First-principles data

hybrid DFT (HSE06) gives LaLu3O6 (R3) (on the lattice of LaY3O6) a calculated minimum direct energy gap of 5.536 eV.
GW (G0W0@r2SCAN) gives YAgHfS4 (Imma) a calculated minimum direct energy gap of 1.758 eV.
DD-r2SCANH gives tetragonal CsBe4P3 (P4/mmm, No. 123) a calculated minimum direct energy gap of 1.854 eV.
hybrid DFT (HSE06) predicts that rhombohedral B4PAsSb2 (R3m, No. 160) (+1% axial strain along [11-20] at fixed cross-section) has a calculated minimum direct energy gap of 1.902 eV, a strain-induced change in total energy of 1.347 meV per atom and a tension-positive uniaxial stress of 2.792 GPa.
hybrid DFT (HSE06) gives tetragonal KLiZnTe2 (I-4m2, No. 119) a calculated minimum direct energy gap of 2.475 eV.
hybrid DFT (HSE06) gives orthorhombic In2Al2PSb3 (Pmm2, No. 25) (constrained to the In2Al2AsSb3 lattice) a calculated minimum direct energy gap of 0.918 eV.
LDA+SOC predicts that hexagonal KCaP (P-62m, No. 189) has a calculated minimum direct energy gap of 0.425 eV.
SCAN+rVV10 gives monoclinic K2H2Se (C2/c, No. 15) a calculated minimum direct energy gap of 4.093 eV.
HSE12s predicts that PbSi2Ge2 (Cm) (remark: doubtful) has a calculated minimum direct energy gap of 0.395 eV.
DFT (r2SCAN) predicts that ZnAl2GeO6 (R3) has a calculated minimum direct energy gap of 4.390 eV.
hybrid DFT (HSE06) predicts that orthorhombic B2S3 (diboron trisulfide) (Cmc21, No. 36) (uniaxial [100] strain of -0.5%) has a calculated minimum direct energy gap of 3.025 eV.
hybrid DFT (HSE06) predicts that La3YS6 (P3m1) (-1.5% biaxial strain in the (11-20) plane, other dimensions held) has a calculated minimum direct energy gap of 3.012 eV.
HSE06+D3 gives rhombohedral selenium (R-3, No. 148) (at 4 gigapascals) a calculated minimum direct energy gap of 1.964 eV. Experimentally, Se (P3221) at ambient pressure has a smallest direct gap of 1.95 eV (at an unstated temperature).
HSE12 gives cubic TiMnIrSn (F-43m, No. 216) a calculated minimum direct energy gap of 2.339 eV and a hole effective mass mh* harmonically averaged over directions of 0.375 m_0.
hybrid DFT (HSE06) gives cubic TiRuIrGa (F-43m, No. 216) a calculated minimum direct energy gap of 0.606 eV.
hybrid DFT (HSE06) predicts that rhombohedral ScLiO2 (R-3m, No. 166) has a calculated minimum direct energy gap of 5.282 eV.
hybrid DFT (HSE06) predicts that Sr3In2O6 (I4/mmm) (on the lattice of Sr3Ga2O6) has a calculated minimum direct energy gap of 4.243 eV.
DFT-PBEsol gives tetragonal Al3BP4 (P-4m2, No. 115) a calculated minimum direct energy gap of 0.801 eV.
PBEsol+D3(BJ) gives cubic Mg6GeO8 (Fm-3m, No. 225) a calculated minimum direct energy gap of 4.370 eV.
hybrid DFT (HSE06) predicts that monoclinic YAlSi2O7 (C2, No. 5) has a calculated minimum direct energy gap of 6.779 eV.
DD-RSH-CAM gives trigonal Cs6OTe2 (P-3m1, No. 164) a calculated minimum direct energy gap of 3.493 eV.
Hartree-Fock predicts that trigonal Li2Nb2Se3S (P3m1, No. 156) has a calculated minimum direct energy gap of 5.402 eV.
PBEsol+D3(BJ) predicts that tetragonal K2Cd2F4BrCl (I4mm, No. 107) has a calculated minimum direct energy gap of 2.918 eV.
hybrid DFT (HSE06) predicts that orthorhombic TaNbAs2O10 (Amm2, No. 38) (constrained to the TaNbV2O10 lattice) has a calculated minimum direct energy gap of 4.740 eV.
DFT (r2SCAN) gives tetragonal Y2O2Te (yttrium oxytelluride) (I4/mmm, No. 139) ((110)-plane biaxial strain: -1.6%) a calculated minimum direct energy gap of 2.710 eV.
PBE0 gives rhombohedral CsKLuInCl6 (R3, No. 146) (constrained to the CsKScInCl6 lattice) a calculated minimum direct energy gap of 4.949 eV.
GW (G0W0@r2SCAN) gives monoclinic SnPb3F4Br4 (Cm, No. 8) (uniaxial [010] strain of +1.6%) a calculated minimum direct energy gap of 3.738 eV.
DD-r2SCANH predicts that hexagonal TeAsI (P63mc, No. 186) has a calculated minimum direct energy gap of 1.572 eV.
DD-PBE0 predicts that Ca2SiF8 (C2/m) (on the lattice of Sr2SiF8) has a calculated minimum direct energy gap of 12.63 eV.
TASK predicts that orthorhombic ScAgHfS4 (Imma, No. 74) (constrained to the ScAgTiS4 lattice) has a calculated minimum direct energy gap of 1.034 eV.
DFT-PBEsol gives orthorhombic Cs2AuI (Cmcm, No. 63) a calculated minimum direct energy gap of 0.413 eV.
DFT-PBEsol predicts that emplectite CuBiS2 (at 1.5 gigapascals) has a calculated minimum direct energy gap of 0.686 eV. In the lab, CuBiS2 (Pnma) at ambient pressure shows a band gap of 1.65 eV.